Simulation summary

[AM05] Ti4Ni2O (space group Fd-3m): bulk modulus B0 = 189 GPa
[r2SCAN+D3] rhombohedral Bi2Te3 (space group R-3m): static k value = 74.6; vs experiment: static permittivity 290 (in the basal plane)
[rev-vdW-DF2] cobalt metatitanate (space group R-3): a = 5.027 angstrom, lattice constant c = 13.900 angstrom; vs experiment: a = 5.068, c = 13.922 Å (ilmenite)
[HSEsol] barium disilicate (space group Pnma) (remark: of the electrons alone, at long wavelengths): refractive index n = 1.61, refractive index anisotropy (Δn) = 0.0270; vs experiment: refractive index 1.617 (sanbornite (β, orthorhombic), at 589 nm, single value for biaxial crystal)
[QSGW with the vertex] TaTl3S4 (space group I-43m), r2SCAN+rVV10 optimized structure: theoretical band-gap energy = 3.80 eV; vs experiment: band gap 2.7 eV (optical absorption edge)
[rev-vdW-DF2] InSb2S4Cl (space group C2/m): theoretical band-gap energy = 1.44 eV; vs experiment: band gap 1.8 eV (UV-vis diffuse reflectance)
[r2SCANh] AlB2-type chromium diboride: volume = 7.9 Å3/atom; vs experiment: volume 7.82 Å³/atom (diffraction)
[vdW-DF-cx] zircon-type bismuth orthovanadate: heat of formation = -2.04 eV/atom
[r2SCAN with independent particles and HSE06's gap] MgO (space group Fm-3m), on the r2SCAN structure: optical permittivity ε_opt = 2.84; vs experiment: electronic permittivity 3 (from n squared)
[DFT (PBE)] cubic rubidium manganese trifluoride: optical permittivity ε_opt = 2.64; vs experiment: electronic permittivity 2.09 (single crystal, infrared reflectivity at room temperature)
[r2SCAN+rVV10] zircon-type LuPO4 (space group I41/amd): heat of formation = -3.32 eV/atom; vs experiment: formation enthalpy -1956 kJ/mol (powder, 298.15 K, oxide-melt solution calorimetry)
[r2SCAN0] full-Heusler SnTiRu2: a = 6.203 angstrom
[HSE06+D3] Cs2AgBiCl6 double perovskite (space group Fm-3m): volume = 30.7 Å3/atom; vs experiment: volume 31.43 Å³/atom (293 K, diffraction)
[MS2] CsCl-type thallous bromide: ωTO(Γ) = 37.6 1/cm; vs experiment: zone-centre TO phonon 43 cm⁻¹ (infrared reflectivity oscillator fit)
[DFT-LDA] Ru2VSi (space group Fm-3m): volume = 12.4 Å3/atom
[revTPSS] wolframite-type MgWO4 (space group P2/c): volume = 11.0 Å3/atom; vs experiment: volume 11.00 Å³/atom (diffraction)